Simulation summary

## trigonal O₆Pd₂Zr (No. 162), uniaxial [11̄00] strain of +0.5%
r2SCAN results
V/N: 11.3 A^3/atom

## Y3ScAg6 (Amm2)
PBEsol results
V/N: 20.8 A^3/atom

## Cu3Ni3Sn2 (Fmmm)
r2SCAN results
V/N: 13.2 A^3/atom

## trigonal As₂C₂Nb₃Ta (No. 156)
PBEsol results
V/N: 14.0 A^3/atom

## orthorhombic AlGaNiRu (No. 47)
BEEF-vdW results
V/N: 13.1 A^3/atom

## tetragonal CuHfZr₂ (No. 123), ε_biax = +1.6% in the (001) plane
PBEsol results
V/N: 19.5 A^3/atom

## In2IClBr4 (P1)
HSE06+D3(BJ) results
V/N: 30.9 A^3/atom

## orthorhombic PbS₃SeSn₃ (No. 38)
r2SCAN results
V/N: 26.2 A^3/atom

## GaAlAs2 (Pmm2)
PET-OMAD-S (machine-learned potential) results
V/N: 22.8 A^3/atom

## orthorhombic Ge₃RuSiW (No. 38)
optB86b-vdW results
V/N: 15.0 A^3/atom

## cubic OTaTi₃ (No. 221)
r2SCAN results
V/N: 14.4 A^3/atom

## cubic AlFe₂Mn (No. 225)
PET-OMat-S (machine-learned potential) results
remark: not the ground state
V/N: 11.5 A^3/atom

## tetragonal CoV₅ (No. 123)
PBEsol results
V/N: 12.4 A^3/atom

## trigonal CGeSi (No. 156), pressurized to 1.5 GPa
PET-OMat-S (machine-learned potential) results
V/N: 14.1 A^3/atom

## orthorhombic AgAuCa₂Te₆Y₂ (No. 38), ε_biax = -1% in the (001) plane
r2SCAN results
V/N: 29.3 A^3/atom

## LaCoAl6 (P4/mmm)
PET-OMAD-S (machine-learned potential) results
V/N: 18.2 A^3/atom

## cubic RuV₃ (No. 223)
PBEsol results
V/N: 13.1 A^3/atom

## tetragonal AlAu₂InPd₂Ti₂ (No. 115)
PET-OMat-S (machine-learned potential) results
V/N: 16.8 A^3/atom

## AuIn4AlSe8 (P-42m)
PBEsol results
V/N: 27.1 A^3/atom

## magnesium aluminium oxide spinel
PET-OMat-S (machine-learned potential) results
V/N: 9.7 A^3/atom
measured: volume 9.42 Å³/atom (diffraction)

## tetragonal Ga₄HfV₂ (No. 139)
SevenNet-l3i5 (machine-learned potential) results
V/N: 15.5 A^3/atom

## tetragonal Ge₃PbTe₈ (No. 89)
r2SCAN results
V/N: 29.8 A^3/atom

## monoclinic CrNbO₆Sr₂ (No. 12), pressurized to 6 GPa
MACE-MPA-0 (machine-learned potential) results
remark: not the ground state
V/N: 12.4 A^3/atom

## orthorhombic indium metal (No. 63)
GAM results
remark: doubtful: it relaxed to a cell whose proportions differ from the given one's by over 8%
V/N: 27.6 A^3/atom
measured: In (I4/mmm): volume 25.49 Å³/atom (diffraction)

## trigonal ordered Mg₀.₂₅Zn₀.₇₅Se (No. 156)
r2SCAN results
V/N: 23.6 A^3/atom

## tetragonal AsLaORh (No. 129)
mBEEF results
V/N: 18.1 A^3/atom

## tetragonal AgIrLa₂ (No. 123)
rMS-RPBEl results
V/N: 24.7 A^3/atom

## Z-phase CrNTa
r²SCAN-L results
V/N: 11.1 A^3/atom

## orthorhombic Co₄HfNbSi₄ (No. 65)
HSE06 results
V/N: 12.7 A^3/atom

## cubic AlIrRhZn (No. 216)
r²SCAN+rVV10+SOC results
V/N: 13.2 A^3/atom

## Ga4PN3 (Cm)
PBEsol results
V/N: 13.3 A^3/atom

## trigonal CGe₆Sn (No. 156), uniaxial [0001] strain of +1.5%
LDA results
V/N: 21.0 A^3/atom